Calculated properties

- L12 FePt3, -0.8% biaxial strain in the (001) plane: DFT-LDA (remark: not the ground state) net spin moment 1.01 μB per atom; vs measured: unstrained Fe0.25Pt0.75 (alloy, Fm-3m): saturation moment per atom 0.94 μB (4.2 K, magnetization)
- PuSi (Fm-3m, No. 225): HISS (remark: not the ground state) net spin moment 2.86 μB per atom; vs measured: PuSi (Pnma): saturation moment per atom 0.165 μB (saturation magnetisation)